Calculations on orthorhombic CaMg2PdPt (Cmcm) with PET-OMat-S (machine-learned potential) yield a bulk modulus B of 65 GPa.
With r2SCAN, we obtain for orthorhombic ordered In0.25Al0.75N (Amm2) a V/N of 11.6 Å3/atom.
With r2SCAN+D3(BJ)-ATM, we obtain for tetragonal AuAg3 (I4/mmm) an average DOS within approximately ±0.2 eV of the Fermi level of 0.252 states/eV per atom and a mean carrier speed at the Fermi energy of 13.35 10⁵ m/s.
Calculations on tetragonal ScRuCo2C (P4/mmm) with HSE06 (remark: doubtful) yield a frequency of the lowest Γ-point optical mode (negative values denote imaginary frequencies) of 159.7 1/cm.
With r2SCAN, we obtain for RuPt2Zn (P4/mmm) a phonon-limited in-plane resistivity ρ_ab at 300 K of 17.31 uOhm cm, a phonon-limited electrical resistivity ρ_c at 300 K of 16.96 uOhm cm, an electron-phonon coupling parameter of 0.464 and an electronic mean free path ℓ at 300 K of 4.901 nm.
Calculations on Sr2Zn3Al4Si (P-4m2) with HSE06 yield an average DOS within approximately ±0.2 eV of the Fermi level of 0.254 states/eV per atom.
With HSE06, we obtain for MgLa2 (Cmcm) a V/N of 34.4 Å3/atom.
Calculations on hexagonal Ni3InSn2 (P6/mmm) (-1.5% biaxial strain in the (0001) plane) with SG4 yield a V/N of 16.4 Å3/atom.
Calculations on rhombohedral SrAlGaB2O7 (R3) (+1.5% biaxial strain in the (0001) plane) with PBEsol yield a total energy per atom referenced to zero strain of 3.497 meV/atom and a mean in-plane normal stress in the tension-positive convention of 2.621 GPa.
With LAK, we obtain for A15 V3Pd (Pm-3n) an average DOS within approximately ±0.2 eV of the Fermi level of 1.435 states/eV per atom.
Calculations on Bi2As2STe5 (R3m) with HSE06 yield a calculated minimum direct band gap of 0.728 eV and a harmonic mean of the directional hole effective masses of 0.339 mₑ.
With PET-OMAD-S (machine-learned potential), we obtain for tetragonal MgSnBi2 (I-42d) (remark: without LO-TO splitting) a highest-frequency Γ mode without LO–TO splitting of 232 1/cm.
Calculations on hexagonal Ta2NiAl3 (P63/mmc) (at 5 GPa) with r2SCAN yield an average DOS within approximately ±0.4 eV of the Fermi level of 0.399 states/eV per atom.
Calculations on In2Si2O7 (Fd-3m) with r2SCAN yield a static ε_r of 18.2.
Calculations on orthorhombic NbWAu8 (Cmmm) with PBEsol yield a bulk modulus B of 192 GPa.
With SevenNet-l3i5 (machine-learned potential), we obtain for monoclinic Au2Ga2Te3Se (C2) (-2.4% biaxial strain in the (001) plane) a V/N of 29.6 Å3/atom.
Calculations on β-HfMo2O8 (C2/c) (+2% biaxial strain in the (001) plane, other dimensions held) with r2SCAN+rVV10 yield a calculated minimum direct band gap of 3.356 eV.
Calculations on orthorhombic Al3Ni2 (Immm) with WC yield a calculated band gap of 0.00 eV.
With HSE06, we obtain for tetragonal TaRu2RhAl2 (P4mm) an E_form of -0.94 eV atom⁻¹.
Calculations on orthorhombic ordered Hf0.2Zr0.8 (Immm) (-1% biaxial strain in the (010) plane) with r2SCAN (remark: without LO-TO splitting) yield a highest-frequency Γ mode without LO–TO splitting of 170 1/cm.
Calculations on tetragonal Nb3Te2 (I4/mmm) (+2% biaxial strain in the (001) plane) with rVV10 (remark: doubtful) yield a total energy per atom referenced to zero strain of 13.83 meV/atom.
Calculations on tetragonal Ti3Mn2Fe (P4/mmm) with PBEsol yield a calculated band gap of 0.00 eV.
Calculations on chalcopyrite copper aluminum disulfide with PET-MAD-S 1.6 (machine-learned potential) yield a V/N of 18.4 Å3/atom. In the lab, it shows a volume of 18.38 Å³/atom (diffraction).
With r2SCAN, we obtain for orthorhombic La4Se3O4 (Amm2) (-1.6% biaxial strain in the (010) plane) (remark: doubtful: the k-mesh, or the interpolation on it, may be too coarse) a mean clamped-ion dielectric constant of 8.327.
Calculations on triclinic Zn9Al2Ga (P-1) with PBEsol yield a V/N of 14.9 Å3/atom.
With r2SCAN, we obtain for tetragonal Hf4Mn (I4/m) (on the lattice of Ta4Mn) a mean NN distance of 2.609 angstrom and an average distance from the Hf site to its 14 nearest neighbors of 2.989 angstrom.
Calculations on orthorhombic Nb2Ir3 (Immm) with MACE-MPA-0 (machine-learned potential) yield a bulk modulus B of 246 GPa.
Calculations on TaPdGe (P63mc) with PBEsol yield an average DOS within approximately ±0.2 eV of the Fermi level of 0.650 states/eV per atom, a modulus of rigidity (Hill average) of 54.26 GPa, a Young's modulus (Voigt–Reuss–Hill average) of 148.3 GPa, an elastic tensor component C11 of 282.9 GPa, an elastic tensor component C12 of 188.4 GPa and an elastic tensor component C13 of 129.9 GPa.
Calculations on orthorhombic BaBiS3 (Imma) with r2SCAN yield a V/N of 28.2 Å3/atom.
Calculations on monoclinic Mg2SiGe2 (Cm) with PET-OMat-S (machine-learned potential) (remark: doubtful: it relaxed to a cell whose proportions differ from the given one's by over 8%) yield an E_form of 0.06 eV atom⁻¹.
With RPA@PBEsol, we obtain for tetragonal Ru2PtPd (P4/mmm) (remark: doubtful: it includes the strain energy of another functional's geometry) an E_form of 0.16 eV atom⁻¹.
With r2SCAN, we obtain for monoclinic In3GaAs3Sb (Pm) (+1.5% uniaxial strain along [001]) a maximum first-shell bond length around antimony of 2.775 angstrom and a mean strain normal to the load axis of -0.398 %.